We ran WC on BaPbCu₂Se₂F₂ (#99) and found that its median energy of the optical transitions is 4.036 eV.
When MnGaAl3 (Imma) (+1.5% biaxial strain in the (001) plane) is calculated with PET-OMat-S (machine-learned potential), the energy relative to the unstrained cell is 4.472 meV/atom and the mean in-plane stress, positive in tension is 2.976 GPa.
We ran DFT-PBEsol on Li₂PdAl intermetallic (#216) and found that its density is 4.446 g/cm³, its mean distance to the nearest neighbour is 2.614 Å, its lattice constant a is 6.037 Å and its mean distance from the Pd site to its 8 nearest neighbours is 2.614 Å. In the lab, Li2PdAl (F-43m) shows a = 6.033 Å (diffraction).
We ran r²SCAN+D3(BJ) on C₁₆H₄Br₄N₄ (#2) (+3.6% equibiaxial strain in (100)) (remark: doubtful) and found that its hole mass (harmonic mean over directions) is 1.989 m_e.
When Cu₃AgAl₄O₈ (copper silver aluminum oxide) (#166) is calculated with DFT-PBEsol, the volume is 10.2 Å³/atom.
When Mo₂RhPt intermetallic (#65) (+2.25% shear, axes [100] and [010]) is calculated with DFT-r2SCAN, the mean distance to the nearest neighbour is 2.715 Å, the shortest distance from Pt to its first shell of neighbours is 2.715 Å and the longest distance from Pt to its first shell of neighbours is 2.806 Å.
We ran LDA+SOC on Fe2Co2Al7 (C2/m) and found that its theoretical band gap is 0.00 eV.
When C₃H₆N₈ (#2) (+1% equibiaxial strain in (001)) is calculated with HISS (remark: doubtful), the hole mass (harmonic mean over directions) is 2.819 m_e.
When CuCo2GaTe4 (I-42m) is calculated with rSCAN (remark: not the ground state; doubtful: it includes the strain energy of another functional's geometry), the formation energy is 0.00 eV/atom.
We ran TM on CoMn2TaO6 (P1) and found that its net magnetic moment is 0.20 μB/atom.
We ran DFT-r2SCAN on MnNi₅Cu₂ intermetallic (#139) (external pressure of 4 GPa) and found that its net magnetic moment is 0.79 μB/atom.
When C₃₄H₂₀F₄O₂ (#2) is calculated with HSE06+D3(BJ), the volume is 10.0 Å³/atom. As measured, C34H20F4O2 (P-1) has a volume of 10.09 Å³/atom (93 K, diffraction).
We ran PBEsol+DMFT on Fe₅Co₆In intermetallic (#71) (+1.6% equibiaxial strain in (001), other strain components zero) and found that its theoretical band gap is 0.00 eV.
We ran DFT-r2SCAN on PbCdSTe (R3m) (-1.5% biaxial strain in the (0001) plane) and found that its volume is 26.8 Å³/atom.
We ran r²SCAN+SOC on FePt₅ intermetallic (#123) and found that its net magnetic moment is 0.67 μB/atom.
When CsRb₂Au₃Sb₂ (cesium rubidium gold antimonide) (#166) is calculated with WC, the mean electron effective mass is 0.27 m_e.
When Ti2Ag3Al3 (Pmmm) is calculated with DFT (LDA), the density of states within about 0.2 eV of the Fermi level is 0.761 states/eV per atom.
We ran DFT-PBEsol on HfTiNbSn intermetallic (#99) (+1.6% equibiaxial strain in (001), other strain components zero) and found that its density of states within about 0.2 eV of the Fermi level is 0.730 states/eV per atom, its mean Fermi velocity is 3.538 10⁵ m/s, its energy relative to the unstrained cell is 7.875 meV/atom and its mean in-plane stress, positive in tension is 4.400 GPa.
We ran DFT-r2SCAN on Fe₂AgS₄ (iron silver sulfide) (#227) (remark: not the ground state) and found that its net magnetic moment is 0.43 μB/atom.
We ran r²SCAN+rVV10 on AgPbOBr (#129) (external pressure of 3 GPa) and found that its lattice constant a is 3.880 Å, its lattice constant c is 12.38 Å, its density is 7.322 g/cm³, its mean distance to the nearest neighbour is 2.516 Å, its shortest distance from O to its first shell of neighbours is 2.289 Å and its longest distance from O to its first shell of neighbours is 2.289 Å.
We ran DFT-HSE06 on WRu₂Co intermetallic (#25) and found that its theoretical band gap is 0.00 eV.
When RbScSSe (R3m) is calculated with DFT-r2SCAN, the hole mass (harmonic mean over directions) is 0.479 m_e, the shear modulus (Hill average) is 29.88 GPa, the Young's modulus (Hill average) is 74.20 GPa, the elastic constant C11 is 90.07 GPa and the elastic constant C12 is 26.06 GPa.
When CdMnS₂ (cadmium manganese sulfide) (#8) (-1% equibiaxial strain in (100)) is calculated with DFT-HSE06, the theoretical band gap is 2.72 eV. In experiments on unstrained Mn0.5Cd0.5S (alloy), the optical gap is 2.24 eV (powder, direct-gap plot, (αhν)^2, diffuse reflectance Tauc plot).
When carbon dioxide phase III (external pressure of 6 GPa) is calculated with rev-vdW-DF2, the volume is 10.9 Å³/atom. Experiment gives CO2 (Pa-3) at ambient pressure a volume of 14.82 Å³/atom (150 K, diffraction).